PBE+U run on InCo3Ga2O9 in Cmcm finished: magnetic moment = 0.00 μB per atom
PET-OMat-S (machine-learned potential) run on CrMoB4 in P-6m2 finished: volume = 8.5 A^3/atom
DFT-PBEsol run on Ta2O5 in Pmm2, +3.6% biaxial strain in the (001) plane finished: hole effective mass (harmonic mean over directions) = 1.947 m_e, strain energy Es = 38.06 meV atom⁻¹, mean biaxial stress (tension positive) = 13.87 GPa
PBE+D3(BJ) run on Na2Ga2Se3Te in R3m finished: E_form = -0.14 eV atom⁻¹
DFT-PBEsol run on PbGeSi2O8 in C2 finished: avg. NN distance at the Pb site (4 neighbors) = 2.067 Å
DFT-PBE run on silicon(IV) oxide in Pna2_1, under biaxial strain of +3% in the (001) plane (remark: doubtful) finished: hole effective mass (harmonic mean over directions) = 1.789 m_e
DFT-PBE run on SnGe2N4 in Imma, under biaxial strain of +0.75% in the (001) plane finished: CBM effective mass = 0.12 m_e
rigid-ion Morse (force field) run on brookite TiO2 in Pbca, +1.5% uniaxial strain along [010] finished: volume = 10.9 A^3/atom [lab value: unstrained TiO2 (Pbca): volume = 10.72 Å³/atom (diffraction)]
DFT-PBE run on Sm4Fe3B6 in R-3m finished: E_form = -0.34 eV atom⁻¹
DFT-PBEsol run on RhCo in P-6m2, under biaxial strain of -2% in the (0001) plane finished: DOS near EF (about ±0.2 eV) = 1.169 states/eV per atom, mean magnitude of the group velocity on the Fermi surface = 3.498 10⁵ m/s, spin polarisation in the vicinity of the Fermi level = -14.80 %, maximum local spin moment = 1.917 Bohr magnetons
DFT-r2SCAN run on TiCoAl2 in Fm-3m finished: volume = 13.7 A^3/atom
DFT (LDA) run on TiF2Br2 in Cmmm, +1% biaxial strain in the (010) plane finished: strain energy Es = 2.546 meV atom⁻¹, mean biaxial stress (tension positive) = 1.700 GPa
DFT (LDA) run on Ba2SiN2Cl2 in C2/m (remark: doubtful) finished: hole effective mass (harmonic mean over directions) = 1.642 m_e
HSE06@PBE run on CdGe2I6 in P-3m1 finished: calculated band gap = 2.52 eV
PBE+D3(BJ) run on W5S6Se4 in Cm (remark: doubtful) finished: CBM effective mass = 0.52 m_e
DFT-HSE06 run on Mg2TiSiO6 in R-3, R-3 order with 0% unlike pairs finished: calculated band gap = 5.29 eV
r²SCAN+D3(BJ) run on AlB5N6 in P-62m, [1-100] axis strained uniaxially by -1.5% finished: CBM effective mass = 0.73 m_e
DFT-PBE run on Cs2MnFeS4 in Imm2, under biaxial strain of -2% in the (001) plane (remark: not the ground state; doubtful) finished: DOS near EF (about ±0.2 eV) = 0.304 states/eV per atom, spin polarisation in the vicinity of the Fermi level = 8.07 %
LAK run on MgSiPAs in R3m, under biaxial strain of -1.5% in the (0001) plane finished: DOS near EF (about ±0.2 eV) = 0.186 states/eV per atom, mean magnitude of the group velocity on the Fermi surface = 2.756 10⁵ m/s, strain energy Es = 4.286 meV atom⁻¹, mean biaxial stress (tension positive) = -1.974 GPa
DFT-r2SCAN run on AlIn3Sb4 in Cm finished: mass density = 5.288 g/cm3, mean nearest-neighbor separation = 2.758 Å, cell parameter a = 16.94 Å, lattice constant b = 4.557 Å, lattice parameter c = 7.883 Å, ∠(a, c) of the conventional cell = 117.6 degrees
PET-MAD-S 1.6+D3(BJ) (machine-learned potential) run on Cd4TeS3 in P-43m finished: lowest ω_opt(Γ) (< 0 if imaginary) = 43.71 cm^-1
PBE+D3(BJ) run on InNbS4 in I-4 finished: CBM effective mass = 0.56 m_e
rev-vdW-DF2 run on Sc2Ge2Te5 in P-3m1 finished: cell parameter a = 4.168 Å, lattice parameter c = 17.07 Å, mass density = 5.648 g/cm3, mean nearest-neighbor separation = 2.915 Å, shortest center-to-vertex distance in the Sc coordination polyhedron = 2.843 Å, longest center-to-vertex distance in the Sc coordination polyhedron = 3.065 Å
SevenNet-l3i5+D3(BJ) (machine-learned potential) run on NaLiS2 in P6_3/mmc, under biaxial strain of +1.5% in the (0001) plane finished: strain energy Es = 1.923 meV atom⁻¹, mean biaxial stress (tension positive) = 1.093 GPa
DFT-PBEsol run on Cd3S2Se in C2/m, under biaxial strain of -3.6% in the (001) plane finished: cell parameter a = 16.28 Å, lattice constant b = 3.739 Å, lattice parameter c = 8.014 Å, mass density = 6.688 g/cm3, mean nearest-neighbor separation = 2.629 Å, shortest center-to-vertex distance in the Se coordination polyhedron = 2.641 Å
HSE06@PBE run on Hf3ZrO8 in Amm2, [001] axis strained uniaxially by +2% finished: calculated minimum direct band gap = 6.535 eV
PBE+D3(BJ) run on TiSn2S6 in P-3m1, under biaxial strain of -0.8% in the (0001) plane finished: out-of-plane strain ε⊥ for the (0001) orientation = 0.547 %
HSE06@PBE run on caesium tetrachloromercurate in P2_1 finished: calculated minimum direct band gap = 4.356 eV
HSE06@PBE run on HfZrS4 in P-3m1, -3% uniaxial strain along [1-100] finished: calculated band gap = 1.49 eV
rev-vdW-DF2 run on W2Ti2STe7, two-dimensional structure finished: E_vac − EF = 5.04 eV
rev-vdW-DF2 run on MgPbO2 in Amm2 finished: hole effective mass (harmonic mean over directions) = 0.754 m_e
DFT-PBEsol run on HfCoGa in P-62m finished: DOS near EF (about ±0.2 eV) = 0.679 states/eV per atom